DFT results

[PBE+D3(BJ)] W2Ti2S3Se5 [Pm, monoclinic]: density ρ = 6.806 g/cm^3, mean NN distance = 2.461 Å, unit-cell parameter a = 5.753 Å, cell parameter along the b axis = 3.276 Å, lattice constant c = 12.36 Å, angle between the a and c axes of the conventional cell = 91.03 degrees
[PET-OMat-S+D3(BJ) (machine-learned potential)] Ag2CeAs2 [P-3m1, trigonal]: lowest zone-center optical phonon frequency (negative if imaginary) = 78.81 cm^-1
[PBE] Ti2Fe12Ni9Si6 [Fm-3m, cubic]: V/N = 12.1 Å^3/atom
[r2SCAN] Li2VSe2 [P-4m2, tetragonal]: electronic density of states near the Fermi level (within about 0.2 eV) = 0.283 states/eV per atom, electron spin polarization in an energy window around EF = 99.99 %, highest spin moment of any atom = 2.490 μB
[optB86b-vdW] TiWCP [P-6m2, hexagonal], +1% uniaxial strain parallel to [0001]: V/N = 12.5 Å^3/atom
[PBE] ZnRuPBi [R3m, rhombohedral], keeping the CdRuPBi lattice: electronic density of states near the Fermi level (within about 0.2 eV) = 0.702 states/eV per atom, average Fermi velocity = 4.292 10⁵ m/s
[PET-OMat-S (machine-learned potential)] antiperovskite ZnCo3C: ΔEf = -0.05 eV per atom
[PBEsol] Ge3Si3N8 [Pm, monoclinic], +1% uniaxial strain parallel to [001]: harmonic average of the effective mass of holes over crystal directions = 1.259 m0, ΔE vs. the undeformed cell = 0.758 meV/atom, uniaxial normal stress (compression negative) = 2.427 GPa
[LDA (VWN)] CoZrH3 [Cmcm, orthorhombic], NSP calculation: electronic density of states near the Fermi level (within about 0.2 eV) = 0.505 states/eV per atom
[PBE] RhCo [P-6m2, hexagonal], +1.5% (11-20) biaxial strain: V/N = 13.2 Å^3/atom
[TPSS] Mn2AsBr [P3m1, trigonal]: calculated band gap = 0.00 eV
[MACE-MPA-0 (machine-learned potential)] CoNiAl2 [P4/mmm, tetragonal], at 8 GPa (remark: without LO-TO splitting): top zone-centre optical mode = 408 cm^-1
[PET-OMAD-S (machine-learned potential)] Ruddlesden-Popper strontium orthostannate [I4/mmm, tetragonal], +1.6% (110) biaxial strain: ΔE vs. the undeformed cell = 4.993 meV/atom, average in-plane normal stress (+ tensile, − compressive) = 3.318 GPa
[r2SCAN] Pb3TiZr2O9 [Cmmm, orthorhombic] (remark: doubtful): average electron effective mass = 0.72 m0
[HSEsol] CrCl3, sheet: net magnetic moment μ = 0.75 μB per atom
[PBEsol0] GaN (gallium(III) nitride): calculated Eg (direct) = 3.407 eV; vs lab value: band gap 3.5 eV (wurtzite)
[PBEsol] Sc3GaN4 [Pm-3m]: V/N = 10.9 Å^3/atom
[PBEsol] HfZrGe2O8 [P422], +2.4% biaxial strain in the (001) plane: ΔE vs. the undeformed cell = 15.25 meV/atom, average in-plane normal stress (+ tensile, − compressive) = 10.02 GPa
[PET-MAD-S 1.6 (machine-learned potential)] GaIn6As5Sb2 [R3m, rhombohedral] (remark: without LO-TO splitting): top zone-centre optical mode = 229 cm^-1
[PET-OMAD-S (machine-learned potential)] ScGaN2 [P3m1, trigonal], +2% (11-20) biaxial strain: ΔE vs. the undeformed cell = 7.927 meV/atom, average in-plane normal stress (+ tensile, − compressive) = 4.977 GPa
[revPBE] hexagonal diamond silicon [P6_3/mmc, hexagonal], -0.75% (0001) biaxial strain: lowest zone-center optical phonon frequency (negative if imaginary) = 108.3 cm^-1
[GFN1-xTB (tight binding)] InGaP2 [P3m1, trigonal], at 6 GPa: V/N = 22.5 Å^3/atom
[PBE] Ba3ZrTi2O9 [Amm2, orthorhombic], uniaxial ε_[100] = -3%, ε⊥ = 0: mean NN distance = 2.111 Å, shortest center-to-vertex distance in the Zr coordination polyhedron = 2.006 Å, largest Zr–ligand distance in the first coordination shell = 2.236 Å
[Tersoff (force field)] GeSi4 [R3m, rhombohedral]: V/N = 20.5 Å^3/atom